With DFT-r2SCAN, we obtain for KHf4N5 (space group R-3m) a compression modulus of 179 GPa.
With r²SCAN+rVV10, we obtain for CsCu4Sn2 (space group R-3m) a compression modulus of 52 GPa.
With DFT-r2SCAN, we obtain for Ba5W4O15 (space group P63/mmc) a compression modulus of 121 GPa.
Calculations on BaLaAlOsSiO3 (space group P4/nmm) with DFT-r2SCAN yield a compression modulus of 129 GPa.
With r²SCAN+rVV10, we obtain for KGa2AsS2 (space group P-4m2) a compression modulus of 49 GPa.
With r²SCAN+rVV10, we obtain for BaLa11Sb4Te8 (space group P4/mmm) a compression modulus of 56 GPa.
Calculations on plumbous fluoride (PbF2) (space group Fm-3m) with r²SCAN+rVV10 yield a compression modulus of 81 GPa. When it is measured, the bulk modulus is 61.07 GPa (fluorite, 300 K, adiabatic, from single-crystal elastic constants, ultrasonic pulse).
Calculations on CaBi2O6 (space group P321) with DFT-r2SCAN yield a compression modulus of 108 GPa.
With DFT-r2SCAN, we obtain for NaMgAlP2 (space group P2_1/c) a compression modulus of 47 GPa.
With DFT-r2SCAN, we obtain for red zinc diphosphide a compression modulus of 77 GPa. Experimentally, it has a bulk modulus of 62.91 GPa (listed as experimental).
Calculations on GaNb5O12 (space group P-1) with DFT-r2SCAN yield a compression modulus of 230 GPa.
With DFT-r2SCAN, we obtain for Pr2NiO4 (space group I4/mmm) a compression modulus of 169 GPa.
With DFT-r2SCAN, we obtain for Lu3Bi13O24 (space group R3) a compression modulus of 56 GPa.
Calculations on NdSiC6 (space group P6/mmm) with r²SCAN+rVV10 yield a compression modulus of 139 GPa.
Calculations on IrBiSb (space group P21/c) with r²SCAN+rVV10 yield a compression modulus of 120 GPa.
Calculations on Na3AsSe3 (space group P213) with r²SCAN+rVV10 yield a compression modulus of 23 GPa.
With r²SCAN+rVV10, we obtain for Pt8CuAg15 (space group Cm) a compression modulus of 161 GPa.
Calculations on Pd4AuHg3 (space group P4/mmm) with DFT-r2SCAN yield a compression modulus of 139 GPa.
With DFT-r2SCAN, we obtain for Sr3PdO4 (space group P2/m) a compression modulus of 102 GPa.
Calculations on In2SiO5 (space group C2/c) with r²SCAN+rVV10 yield a compression modulus of 152 GPa.
With DFT-r2SCAN, we obtain for Ti2CuHg (space group P4mm) a compression modulus of 123 GPa.
With DFT-r2SCAN, we obtain for LiZr7Zn8 (space group P4/mmm) a compression modulus of 101 GPa.
Calculations on FeTa2O6 (space group P42/mnm) with r²SCAN+rVV10 yield a compression modulus of 212 GPa.
With r²SCAN+rVV10, we obtain for SnGeSi2 (space group I-42d) a compression modulus of 75 GPa.
Calculations on Ge2P2Se6 (space group R-3) with r²SCAN+rVV10 yield a compression modulus of 25 GPa.
Calculations on KCa4P2I3 (space group R-3m) with DFT-r2SCAN yield a compression modulus of 31 GPa.
Calculations on Ta48PdSi15 (space group P1) with DFT-r2SCAN yield a compression modulus of 219 GPa.
Calculations on Rh5Cd2B2As (space group P4/mbm) with DFT (LDA) yield a compression modulus of 224 GPa.
Calculations on CoRhGa2 (space group Fm-3m) with DFT-r2SCAN yield a compression modulus of 187 GPa.
Calculations on ScTi36Si17N18 (space group P-6m2) with DFT-r2SCAN yield a compression modulus of 189 GPa.
Calculations on CsSc3Te5 (space group C2/m) with DFT-r2SCAN yield a compression modulus of 28 GPa.
Calculations on MgZrBr3 (space group C2/m) with DFT-r2SCAN yield a compression modulus of 12 GPa.